DFT results

When trigonal In₂GeSe₂ in P3m1, #156 is calculated with r²SCAN+rVV10, the volume is 28.1 Å³/atom.
We ran r²SCAN+rVV10 on tetragonal ScSbS₃ in I4/mmm, #139 and found that its volume is 21.0 Å³/atom.
We ran r²SCAN+rVV10 on Cs8Rb4TiPb5Sn3S4 in P1 and found that its volume is 43.1 Å³/atom.
We ran r²SCAN+rVV10 on the trigonal InGeTe₃ (0001) surface in P-31m, #162 and found that its surface energy is 0.14 J/m2.
When orthorhombic AlBO₃ in Pbcn, #60 is calculated with r2SCAN meta-GGA, the shear modulus is 146 GPa and the Young's modulus is 362 GPa.
We ran r²SCAN+rVV10 on orthorhombic AuSiNS in Pccn, #56 and found that its magnetic moment is 0.00 μB/atom.
When the (110) surface of MnTe2 in Pnnm is calculated with r2SCAN meta-GGA, the surface energy is 0.46 J/m2.
When pilsenite (Bi4Te3) in R-3m is calculated with r²SCAN+rVV10, the density is 8.32 g/cm³, the energy above competing phases is -8 meV/atom, the cohesive energy is 2.71 eV/atom and the states at Fermi level is 0.02 per eV per atom. Experimentally, it has a density of 8.45 g/cm³ (pilsenite).
When orthorhombic Li₅CaF₇ in Cmcm, #63 is calculated with r2SCAN meta-GGA, the volume is 9.3 Å³/atom.
When alpha-Na₂PtO₃ is calculated with r2SCAN meta-GGA, the density is 7.16 g/cm³, the energy above competing phases is 6 meV/atom and the cohesive energy is 4.06 eV/atom.
When rhombohedral MgAl₂Se₄ in R-3m, #166 is calculated with r2SCAN meta-GGA, the volume is 24.6 Å³/atom.
We ran r2SCAN meta-GGA on the monoclinic TcNiSi₂ (010) surface in P2₁, #4 (non-spin-polarized) and found that its surface energy is 1.85 J/m2.
When monoclinic Mg₃MoN₄ in P2/c, #13 is calculated with r2SCAN meta-GGA, the density is 4.59 g/cm³, the energy above competing phases is 102 meV/atom and the cohesive energy is 4.64 eV/atom.
We ran r²SCAN+U on monoclinic BaFe₂TiO₆ in C2, #5 and found that its magnetic moment is 0.00 μB/atom.
When FeHfNS2 in C2/m is calculated with r²SCAN+rVV10, the largest atomic moment is 3.53 μB, the magnetisation is 0.00 T and the lead of parallel spins over the best other order is -333 meV per magnetic atom.
We ran r²SCAN+U on V3Si2O8 in Pc and found that its largest atomic moment is 1.94 μB, its magnetisation is 0.00 T and its lead of parallel spins over the best other order is -93 meV per magnetic atom.
When Mg2HgCdTe4 in I-4 is calculated with HSE06 hybrid DFT, the computed least direct gap is 1.99 eV.
When monoclinic Fe₂GaCrO₆ in Cm, #8 (transition: either) is calculated with HSE06 fit to orders, the Curie-Weiss temperature by the fit to orders in HSE06 is -844 K.
We ran HSE06 hybrid DFT on orthorhombic InAlO₃ in Pnma, #62 and found that its computed band gap is 4.21 eV.
We ran r²SCAN+rVV10 on half-Heusler LiMgBi in F-43m, #216 and found that its volume is 25.5 Å³/atom.
We ran r2SCAN meta-GGA on Mn3Zn2Ge5 in Amm2 and found that its magnetic moment is 0.00 μB/atom.
When Cr3C2 in Pnma (no spin) is calculated with r2SCAN meta-GGA, the bulk modulus is 341 GPa. Experiment gives Cr3C2 (Pnma) a bulk modulus of 319 GPa (polycrystal, ultrasonic interferometry).
We ran r²SCAN+U+V (U and V by linear response) on MnFeF6 in C2/c (element: Mn) and found that its largest moment of an atom by r2SCAN+U+V is 4.09 μB.
We ran r²SCAN+rVV10 on cubic ScNi₃ in Pm-3m, #221 and found that its density is 7.49 g/cm³, its cohesive energy is 5.10 eV/atom and its states at Fermi level is 0.707 per eV per atom.